Calculations on Al<sub>3</sub>Lu<sub>2</sub>Pt in R-3m (with the lattice vectors of La<sub>2</sub>PtAl<sub>3</sub>) with PBEsol yield a calculated bandgap energy of 0.00 eV. With HISS, we obtain for Al<sub>5</sub>As<sub>6</sub>In<sub>2</sub>Sb in R3m a calculated bandgap energy of 0.60 eV. With HSE06, we obtain for Ag<sub>2</sub>CdS<sub>4</sub>Si in Pmn2<sub>1</sub> (under biaxial strain of +1.6% in the (010) plane) a calculated bandgap energy of 2.16 eV. Measurements on unstrained Ag2CdS4Si (Pmn21) find a band gap of 2.56 eV (powder, diffuse reflectance). Calculations on AlCu<sub>4</sub>ZnZr<sub>2</sub> in P-3m1 with r²SCAN+rVV10 yield a calculated bandgap energy of 0.00 eV.